DFT results

When Rh2CoGa in Fm-3m (transition: Curie) is calculated with PBE linear response, the Curie-Weiss temperature by linear response is 780 K and the magnon bandwidth by linear response is 168 meV.
We ran r2SCAN linear response on La2FePdO6 in C2/m (transition: Curie) and found that its Curie-Weiss temperature by linear response is 15 K.
Experimentally, Cr2Se3 (R-3) has a Curie-Weiss temperature of -158.6 K (from the magnetic susceptibility, on a polycrystal). When rhombohedral chromium(III) selenide (transition: Curie) is calculated with PBE linear response, the Curie-Weiss temperature by linear response is -37 K.